DFT results

crystal & space group & system & functional & remark & result & measured \\
\hline
BaInSn4 & Immm & - & SCAN+rVV10 & - & density of states within about 0.2 eV of the Fermi level 0.381 states/eV per atom & - \\
AsS & #15 & - & TASK & doubtful & mean electron effective mass 1.11 m_e & - \\
C$_6$H$_6$S$_6$ & #14 & at a pressure of 1.5 GPa & HSE06+D3 & - & theoretical band gap 3.42 eV & - \\
GdZnSi & #187 & - & r2SCAN & - & bulk modulus 90 GPa & - \\
PbSb & R3m & - & optB88-vdW & - & volume 37.4 Å³/atom & - \\
ZrNbCr$_2$Ge$_2$ & #99 & - & LDA & doubtful: it includes the strain energy of another functional's geometry & formation energy -0.37 eV/atom & - \\
CaCrRh$_2$ & #123 & - & r2SCAN & - & longitudinal speed of sound in a polycrystal 4.856 km/s; transverse speed of sound in a polycrystal 2.488 km/s; elastic Debye temperature 326.3 K & - \\
μ-Ta$_7$Ni$_6$ & - & - & PBEsol & - & volume 14.1 Å³/atom & - \\
UCo$_2$Ni$_2$In & #44 & - & r²SCAN+rVV10 & - & volume 13.6 Å³/atom & - \\
Ag$_3$VO$_4$ & #215 & - & r2SCAN & - & volume 15.2 Å³/atom & Ag3VO4 (C2/c): volume = 14.58 Å³/atom (100 K, diffraction) \\
CoNiCu$_3$ & #44 & at a pressure of 10 GPa & PBEsol & - & lattice constant a 2.420 Å; lattice constant b 3.543 Å; lattice constant c 12.18 Å; density 9.803 g/cm³; mean distance to the nearest neighbour 2.408 Å; shortest distance from Co to its first shell of neighbours 2.391 Å & - \\
CuAlSe2 & Cm & on the lattice of CuAlS2 & optB88-vdW & - & density of states within about 0.2 eV of the Fermi level 0.066 states/eV per atom & - \\
KTlMnSnI$_6$ & #146 & at the lattice parameters of TlAgMnSnI$_6$ & TASK & - & net magnetic moment 0.50 μB/atom & - \\
Sc4NiPt2Pd & R-3m & - & mBEEF & - & formation energy -1.08 eV/atom & - \\
Hg$_3$Zn$_5$S$_6$Se$_2$ & #156 & biaxially strained by -1.6% in the (0001) plane & PBEsol & - & energy relative to the unstrained cell 4.142 meV/atom; mean in-plane stress, positive in tension -1.782 GPa & - \\
orthorhombic Cu$_2$GeSe$_3$ & - & - & PET-OMat-S (machine-learned potential) & - & volume 22.3 Å³/atom & Cu2GeSe3 (Cc): volume = 21.48 Å³/atom (293 K, diffraction) \\
SrCuSF & P4/nmm & - & HSEsol & - & theoretical smallest direct gap 2.950 eV & band gap = 3.1 eV \\
SnSeTe & #12 & biaxially strained by +0.5% in the (100) plane & r2SCAN & doubtful: the average over energy may be far from the value at the Fermi level itself, and can even change the other way & density of states within about 0.2 eV of the Fermi level 0.377 states/eV per atom & - \\
MnFe2PtNi2 & P4mm & -1% biaxial strain in the (001) plane & PBEsol & doubtful & density of states within about 0.4 eV of the Fermi level 1.014 states/eV per atom; largest spin moment on one atom 2.800 μB; energy relative to the unstrained cell 1.848 meV/atom; mean in-plane stress, positive in tension -0.777 GPa & - \\
NiZrGeAs & #129 & shear strain of +2.25% between the [110] and [001] directions & PBEsol+DMFT & - & largest lasting moment of a d shell in the paramagnet 0.133 μB; largest instantaneous moment of a d shell 0.979 μB; mass enhancement of the quasiparticles 1.242 & - \\
EuCo4P3 & P4/mmm & - & optPBE-vdW & - & formation energy -0.77 eV/atom & - \\
InGaSSe & - & two-dimensional crystal, biaxial strain ε$_∥$ = -0.75% & WC & - & hole mass (harmonic mean over directions) 0.686 m_e & - \\
PbZnTe$_2$ & #160 & biaxially strained by -2% in the (0001) plane & HSE06+D3 & - & volume 34.3 Å³/atom & - \\
CoIr2Zn & P4mm & - & LDA & - & net magnetic moment 0.08 μB/atom & - \\